First-principles data

compound & symmetry & case & method & remark & result & experiment \\
\hline
Co2Cu2Ni & I4mm & (110) surface, 6.9 Å thin film & PBEsol & - & net spin moment 0.8 Bohr magnetons per atom & - \\
Al4Mn3O12Y & Im-3 & - & r2SCAN & not the ground state & largest atomic spin magnetic moment 3.769 μ_B & - \\
Ti2Sn3SSe9 & P1 & neutral Se vacancy (site 7 of 9), 30-atom cell & LDA & - & mean density of states in a window of roughly ±0.4 eV centred on E_F 0.295 states/eV per atom & - \\
Ge3Si4Sn3 & Cm & - & PBEsol & - & mean density of states in a window of roughly ±0.4 eV centred on E_F 0.068 states/eV per atom & - \\
Co4Ga3Zn & P4/mmm & neutral V_Co center (next to 8 Ga), 32-atom supercell & PBEsol & doubtful & total magnetic moment per cell 0.551 μ_B & - \\
Hf2S8SnZr & C2/m & nanosheet, 1L nanosheet & rVV10 & - & heat of formation -1.3 eV atom⁻¹ & - \\
PtSbSi & Pbca & neutral Pt_Si center, 24-atom supercell & r2SCAN & - & mean outward NN displacement Δr around the defect 0.132 Å; max. displacement of host atoms 0.265 Å & - \\
Cs2Hg3S8Sn2 & P-1 & Ga_Hg center (3-fold site), 1 out of 6 & MACE-MPA-0 (machine-learned potential) & - & substitution energy -1.5 eV & - \\
AuMg2Rh & P4/mmm & (110) surface, 9.1 Å thin film & r2SCAN+D3(BJ)-ATM & - & WF 4.3 eV & - \\
cubic barium zirconate & - & P_O center, 4.17% P substitution & HSE06 & - & calculated width of the largest electronic gap close to E_F 1.440 eV; calculated energy of the lowest unoccupied state relative to the highest occupied state 1.292 eV; total magnetic moment per cell 1 μ_B; largest atomic spin magnetic moment 0.473 μ_B & undoped BaZrO3 (Pm-3m): band gap 5.02 eV (powder, diffuse reflectance) \\
GaHf4N2Sn & P-6m2 & neutral O_i center, 32-atom supercell & mBEEF & - & mean density of states in a window of roughly ±0.4 eV centred on E_F 0.333 states/eV per atom & - \\
Mg4IrRhGe2 & P-6m2 & Al substituting for Ge (next to 3 Ir), 1 in 8 & r2SCAN+SOC & - & mean density of states in a window of roughly ±0.4 eV centred on E_F 0.323 states/eV per atom & - \\
Hf5N4 & R-3m & (10-11) surface, 5.5 Å thin film & PBEsol & doubtful: the cells may differ in a second way, such as a distortion that only some of them made, so their differences needn't come from the stated change & surface energy σ 2.5 J m⁻² & - \\
In2MgRu & Cmcm & Os_Ru center, 1 out of 6 & PBEsol & - & mean density of states in a window of roughly ±0.4 eV centred on E_F 0.451 states/eV per atom & - \\
SrMoO4 & C2/c & Au substituting for Mo, 1 in 4 & PBEsol & - & total magnetic moment per cell 3 μ_B; largest atomic spin magnetic moment 0.626 μ_B & - \\
Rh2Pd & P-3m1 & (0001) surface, 19.8 Å film & HSE06 & - & calculated band gap 0.0 eV & - \\
AuO2Rh & P6_3/mmc & (10-10) surface, 8.0 Å thin film & r2SCAN & - & electron affinity χ 4.8 eV & - \\
AlAsSZn & R3m & (11-20) surface, 9.8 Å thin film & HSE06 & - & ionisation energy 6.1 eV & - \\
AlAu6Ba2Mg & R-3m & - & PBEsol & - & heat of formation -0.5 eV atom⁻¹ & - \\
F6ReZn & R-3 & Ag_Zn center, 1 out of 4 & r2SCAN & doubtful & substitution energy 3.2 eV & - \\
AuCo2Hf5 & I4/mcm & - & r2SCAN & - & a-axis length 7.185 Å; c-axis lattice parameter 11.34 Å & - \\
monoclinic silver carbonate & - & Ge_C center, 1 out of 6 & LDA & doubtful: it includes the strain energy of another functional's geometry & substitution energy 0.4 eV & - \\
Fe2O9Sr3Zr & P-3m1 & neutral V_Sr center (site 1 of 2), 45-atom supercell, referenced to the pure elements & BEEF-vdW & doubtful: it includes the strain energy of another functional's geometry & defect formation enthalpy ΔH_f 7.3 eV & - \\
Ca2CrPO7 & Cm & neutral F interstitial, 33-atom cell & WC & - & total magnetic moment per cell 2 μ_B; largest atomic spin magnetic moment 0.802 μ_B & - \\